Calculated properties

BeZn2Te3 (P3m1, trigonal), P = 1 GPa; HSE; calculated minimum direct band gap: 2.771 eV
GeSi3 (Pmma, orthorhombic), -1% uniaxial strain parallel to [100]; CAM-B3LYP; calculated minimum direct band gap: 3.925 eV
MgGa2Se3Te (P1, triclinic); r²SCAN; calculated minimum direct band gap: 2.195 eV
Ba2AlTaO6 (Fm-3m, cubic); DSH; calculated minimum direct band gap: 6.406 eV
RbAgS (P4/nmm, tetragonal); r²SCAN; calculated minimum direct band gap: 1.138 eV
Cu2InGaSe2S2 (Fmm2, orthorhombic), -2.25% uniaxial strain parallel to [010]; GGA-PBEsol (remark: doubtful: the gap is so narrow that the bands may be crossed or inverted); calculated minimum direct band gap: 0.098 eV [experiment: Cu2InGaSe2S2 (alloy, I-42d): band gap 1.56 eV (nanostructure, 295 K, optical absorption)]
wurtzite ZnS (P63mc, hexagonal), +2.25% uniaxial strain parallel to [1-100]; LAK; calculated minimum direct band gap: 3.187 eV [experiment: unstrained ZnS (2H, P63mc): band gap 3.91 eV (2 K, gap at Gamma)]
Bi2GeO5 (Cmc21, orthorhombic), biaxially strained by +3% in the (001) plane; HISS; calculated minimum direct band gap: 4.461 eV [experiment: Bi2GeO5 (orthorhombic, Cmc21): optical gap 3.35 eV (powder, nanostructure, from absorption edge near 370 nm, nanosheet microflowers, UV-vis diffuse reflectance)]
zinc blende GaN (F-43m, cubic), (110) biaxial strain, ε∥ = +2.4%, ε⊥ = 0; r²SCAN; calculated minimum direct band gap: 1.748 eV [experiment: unstrained GaN (cubic, F-43m): band gap 3.3 eV]
NaLiMgSe2 (I-4m2, tetragonal); GW (G0W0 from HSE06); calculated minimum direct band gap: 3.943 eV
TeS2 (P-3m1, trigonal); evGW0@r2SCAN; calculated minimum direct band gap: 0.924 eV
Na4BrCl3 (Amm2, orthorhombic), keeping the Ag4BrCl3 lattice; M05-2X; calculated minimum direct band gap: 8.331 eV
CsTl2NbSe4 (I-42m, tetragonal); GGA-PBEsol; calculated minimum direct band gap: 1.969 eV
1T-TiS2; r2SCAN+D3(BJ) (remark: doubtful: the gap is so narrow that the bands may be crossed or inverted); calculated minimum direct band gap: 0.612 eV
PtSn2S5Se (P3m1, trigonal); BEEF-vdW (remark: doubtful: it relaxed to a cell whose proportions differ from the given one's by over 8%); calculated minimum direct band gap: 1.534 eV
InGa5Sb6 (R3, rhombohedral), biaxially strained by -2% in the (0001) plane; evGW@r2SCAN; calculated minimum direct band gap: 0.811 eV
Pb2Zn3CdO6 (C2, monoclinic); GW (G0W0 from PBEsol); calculated minimum direct band gap: 2.324 eV
BeZnSe2 (Pmn21, orthorhombic); HSE; calculated minimum direct band gap: 3.405 eV
KTlPb2Br6 (R3, rhombohedral); HSE; calculated minimum direct band gap: 3.176 eV
GaAl2BAs4 (Pm, monoclinic); HSE; calculated minimum direct band gap: 1.475 eV
LiRhF4 (Cmmm, orthorhombic), +2.4% uniaxial strain parallel to [010]; r²SCAN; calculated minimum direct band gap: 1.967 eV
VCoGe (F-43m); CAM-B3LYP; calculated minimum direct band gap: 4.644 eV
Ta3N5 (Cmcm, orthorhombic), biaxially strained by +2.25% in the (010) plane; HISS+SOC; calculated minimum direct band gap: 2.973 eV
CaZn7O8 (P3m1); vdW-DF3-opt2; calculated minimum direct band gap: 1.022 eV